[vdW-DF3-opt2] RbPb2Cl5 in P21/c, monoclinic: E_form = -1.58 eV/atom
[r2SCANh] CePO4 (cerium phosphate) in P21/c, monoclinic: aggregate shear modulus = 56.6 GPa, E_iso = 147 GPa, ν_iso = 0.298, single-crystal elastic constant C11 = 261 GPa, single-crystal elastic constant C12 = 75.4 GPa, single-crystal elastic constant C13 = 74.2 GPa; vs experimental value: shear modulus 58 GPa (polycrystal), Young's modulus 150 GPa (polycrystal)
[BLYP] δ-aluminum oxyhydroxide in Pmn21, orthorhombic: bulk modulus = 116 GPa; vs experimental value: bulk modulus 152 GPa (powder, static compression)
[r2SCAN+rVV10 with independent particles and G0W0's gap, where absorption reaches 1 per μm] rhombohedral antimony telluride, geometry from r2SCAN plus rVV10 nonlocal correlation: theoretical Eg (optical) = 0.60 eV; vs experimental value: band gap 0.3 eV (rhombohedral)